Calculated properties

YRhWO6 in P21/c; DFT-r2SCAN; atomic volume: 11.8 Å^3/atom
magnesium scandium sulfide in No. 12; DFT-r2SCAN; atomic volume: 19.3 Å^3/atom [experimental value: MgSc2S4 (Fd-3m): volume = 21.43 Å³/atom (diffraction)]
Fe3MoO6 in No. 148; DFT-HSE06; atomic volume: 10.9 Å^3/atom
CdGeMoO6 in No. 143; DFT-r2SCAN; atomic volume: 11.8 Å^3/atom